Calculated properties

At the HSEsol level, tricalcium tungstate (P2$_1$/c, #14) shows a calculated smallest direct band-gap energy E$_g$,dir of 4.97 eV.
According to r²SCAN+rVV10, orthorhombic LuFeO3 (Pnma) has a cohesive energy of 6.45 eV per atom.
When SrTiO3 (Pm-3m) is measured, the C44 is 125 GPa (cubic perovskite, resonant ultrasound spectroscopy). At the DFT-LDA level, tausonite (strontium titanate) shows a c$_{33}$ of 384 GPa, a c$_{44}$ of 119 GPa and a c$_{66}$ of 119 GPa.
At the SCAN level, cubic Laves phase lanthanum dialuminide shows an atomic volume of 22.2 Å^3/atom.